| Formula | Space group | System | measured | Theory | Remark | Result |
|---|---|---|---|---|---|---|
| rutile CrO$_2$ | - | - | volume = 9.50 Å³/atom (diffraction) | PET-OMat-S (machine-learned potential) | - | cell volume per atom 10.0 Å³ per atom |
| Na$_2$TaNbO$_6$ | R$\bar{3}$ | - | - | HSE06@PBE | - | calculated bandgap energy 4.12 eV |
| α-Ga | - | - | a = 4.523, b = 7.661, c = 4.524 Å (diffraction, on the paper's own axes), density = 5.91 g/cm³ (face-centred orthorhombic, 293 K) | PBE | - | unit-cell edge length a 4.627 Å; b-axis length 7.758 Å; lattice constant c 4.576 Å; D$_{calc}$ 5.639 g cm⁻³; average nearest-neighbor distance 2.541 Å; min. NN distance for Ga 2.541 Å |
| Hg$_5$S$_3$SeTe | R3m | - | - | PBE | - | E$_f$ -0.29 eV atom⁻¹ |
| MnRhPdSn | F$\bar{4}$3m | under 15 GPa | - | PET-OMat-S (machine-learned potential) | - | cell volume per atom 14.7 Å³ per atom |
| GeSi$_2$O$_6$ | C2 | uniaxially strained by +2% along [001], zero transverse strain | - | PBEsol | doubtful | directionally averaged hole effective mass (harmonic mean) 3.743 m₀ |
| Sc$_2$InN$_3$ | P$\bar{3}$m1 | - | - | GW (G0W0@PBEsol) | - | calculated minimum vertical band gap 3.293 eV |
| Ba$_2$ScNbO$_6$ | P4/mmm | - | - | SevenNet-0 (machine-learned potential) | - | E$_f$ -3.07 eV atom⁻¹ |
| AlV | P4/mmm | - | - | WC | - | near-Fermi-level density of states (DOS, window half-width ≈ 0.2 eV) 0.734 states/eV per atom; average electron speed at the Fermi level 3.581 10⁵ m/s |
| CaZrCo$_{10}$ | P6/mmm | - | - | PBE | - | D$_{calc}$ 7.425 g cm⁻³; average nearest-neighbor distance 2.480 Å; unit-cell edge length a 4.840 Å; lattice constant c 7.943 Å; ⟨d$_{NN}$⟩ (Zr site, 18-fold coordination) 3.009 Å |
| NaCu$_2$ | Fd$\bar{3}$m | - | - | r2SCAN | - | K$_0$ 70 GPa |
| BaMg$_2$Bi$_2$ | P$\bar{3}$m1 | - | a = 4.86, c = 8.22 Å (Al2CaSi2 type, X-ray diffraction), density = 5.95 g/cm³ (Al2CaSi2 type, X-ray density) | PBE | - | unit-cell edge length a 4.915 Å; lattice constant c 8.311 Å; D$_{calc}$ 5.768 g cm⁻³; average nearest-neighbor distance 3.102 Å |
| Cd$_2$Mn$_2$SeTe$_3$ | Cm | under biaxial strain of +1.5% in the (001) plane | - | PBEsol | - | magnetic moment 1.25 Bohr magnetons per atom |
| HfSnS$_2$Se$_2$ | - | 2D form, uniaxially strained in-plane by +3%, normal to a shortest lattice vector | - | HSE06 | - | calculated bandgap energy 0.24 eV |
| In3AlO6 | R3 | -0.75% uniaxial strain along [1-100] | - | PBEsol | - | energy difference ΔE with respect to the unstrained lattice 0.498 meV/atom; σ$_{uniaxial}$ (tensile > 0) -1.688 GPa |
| Y$_2$ScAlN$_4$ | R$\bar{3}$m | - | - | HSE06+D3(BJ)-ATM | - | calculated bandgap energy 1.28 eV |
| Mo$_6$TlTe$_8$ | R$\bar{3}$ | - | - | PBEsol | - | E$_f$ -0.21 eV atom⁻¹ |
| Cs$_3$BrI$_2$ | P4/mmm | under biaxial strain of +0.5% in the (001) plane | - | MACE-MPA-0 (machine-learned potential) | without LO-TO splitting | highest Γ-point phonon frequency 116 cm-1 |
| RuNiAl$_2$ | P4/mmm | - | - | PET-OMat-S (machine-learned potential) | without LO-TO splitting | highest Γ-point phonon frequency 379 cm-1 |
| tetragonal Sr2HfRuO6 | No. 123 | - | - | SevenNet-0 (machine-learned potential) | - | Voigt–Reuss–Hill shear modulus 71.75 GPa; VRH Young's modulus 186.5 GPa; single-crystal elastic constant C11 275.5 GPa; single-crystal elastic constant C12 92.13 GPa; single-crystal elastic constant C13 94.84 GPa; single-crystal elastic constant C33 284.3 GPa |
| WTaSe$_4$ | P$\bar{6}$m2 | - | - | LDA | doubtful: it includes the strain energy of another functional's geometry | E$_f$ -0.70 eV atom⁻¹ |
| ordered In$_{0.5}$Ga$_{0.5}$Sb | P3m1 | - | - | RPBE+D3 | - | cell volume per atom 32.6 Å³ per atom |
| zinc-blende BN | - | under biaxial strain of +1% in the (001) plane | - | PBE | - | energy difference ΔE with respect to the unstrained lattice 3.112 meV/atom; avg. in-plane stress (+ = tension) 8.438 GPa |
| Pb$_2$SnNb$_3$O$_9$ | P$\bar{3}$m1 | uniaxially strained by -1% along [11$\bar{2}$0] | - | PBEsol | - | cell volume per atom 13.1 Å³ per atom |